Computed values

We ran DFT-HSE06 on LiNbO3 (lithium niobium oxide) (C2/m, no. 12) and found that its computed band gap is 5.14 eV. Experimentally, LiNbO3 (R3c) has an optical gap of 3.81 eV (optical absorption).

When the (100) facet of CuGaS2 (copper gallium sulfide) (Pmn21, no. 31) (3.8 Å thick) is calculated with r2SCAN+D3(BJ)-ATM, the computed band gap is 1.42 eV. In experiments on bulk CuGaS2 (I-42d), the band gap is 2.43 eV.

When the (110) surface of ZrCu2Cd (Fm-3m) (4.5 Å film) is calculated with PW91, the computed band gap is 0.00 eV.

We ran HSE06@PBE on ordered In0.5Al0.5N(11-20) (R3m, no. 160) (5.0 Å thick) and found that its computed band gap is 1.43 eV. When In0.5Al0.5N (alloy, wurtzite, P63mc) is measured, the optical gap is 2.56 eV (film, sputtered on sapphire, degenerate n-type 10^20-10^21 cm-3, Burstein-Moss shifted).

We ran DFT (LDA) on ordered Ga0.5Al0.5Sb (R3m, no. 160) and found that its computed band gap is 0.31 eV.

We ran DFT-PBE on ordered Sc0.6Al0.4N(010) (Immm, no. 71) (6.6 Å thick) and found that its computed band gap is 0.96 eV.

When the (11-20) facet of IrPd2NiSi2 (iridium palladium nickel silicide) (P3m1, no. 156) (5.9 Å thick) is calculated with DFT-PBE, the computed band gap is 0.00 eV.

When the (001) facet of galena (PbS) (5.9 Å thick) is calculated with HSEsol, the computed band gap is 2.21 eV. In experiments on bulk PbS (Fm-3m), the band gap is 0.41 eV (powder, diffuse reflectance).

When W2HfSnS8 (Pmm2) is calculated with DFT-r2SCAN, the computed band gap is 0.00 eV.

When rhombohedral NbNaO3(11-20) (R3c, no. 161) (5.5 Å thick) is calculated with PBE0@PBE, the computed band gap is 5.90 eV. When bulk NbNaO3 (perovskite, Pbcm) is measured, the band gap is 3.3 eV.

When L12 Pd3Sn (Pm-3m) is calculated with DFT-HSE06, the computed band gap is 0.00 eV.

When the (010) surface of In3GaTe4 (P-1) (13.9 Å film) is calculated with DFT-PBEsol, the computed band gap is 0.00 eV.

When LaTe2 (lanthanum telluride) (Pma2, no. 28) is calculated with DFT-PBEsol, the computed band gap is 0.00 eV.

We ran PBE0@PBE on ordered Cd0.5Zn0.5Se0.75Te0.25(010) (Cm, no. 8) (4.2 Å thick) and found that its computed band gap is 3.97 eV.

When the (001) facet of argutite (GeO2) (7.2 Å thick) is calculated with DFT-r2SCAN, the computed band gap is 1.19 eV. Measurements on bulk GeO2 (rutile, P42/mnm) find a band gap of 4.68 eV.

We ran rev-vdW-DF2 on the (10-10) surface of LiAuSn2 (P-3m1) (15.0 Å film) and found that its computed band gap is 0.00 eV.

When rock salt RbF(001) (11.5 Å thick) is calculated with HSE06@PBE, the computed band gap is 6.74 eV. In experiments on bulk RbF (Fm-3m), the optical gap is 9.5 eV (lowest absorption peak).

We ran DFT-PBE on the (101) surface of MnSn2 (I4/mcm) (6.2 Å film) and found that its computed band gap is 0.00 eV.

When CaMg3O4 (Pm-3m) is calculated with DFT-HSE06, the computed band gap is 5.06 eV.

When ordered AgBr0.75Cl0.25 (Pm-3m, no. 221) is calculated with DFT-PBEsol, the computed band gap is 0.42 eV.

When ZrMoTi6S16 (zirconium molybdenum titanium sulfide) (Immm, no. 71) is calculated with DFT-PBE, the computed band gap is 0.00 eV.

We ran vdW-DF-C09 on VSnO4 (vanadium tin oxide) (Cmmm, no. 65) and found that its computed band gap is 0.00 eV.

When RuNiAl2 intermetallic (P4/mmm, no. 123) is calculated with RPBE, the computed band gap is 0.00 eV.

When the (11-20) surface of L11 CoPt (R-3m) (5.4 Å film) is calculated with DFT-PBE, the computed band gap is 0.00 eV. Measurements on bulk CoPt (phase not stated) find a band gap of 0 eV (metallic, no gap).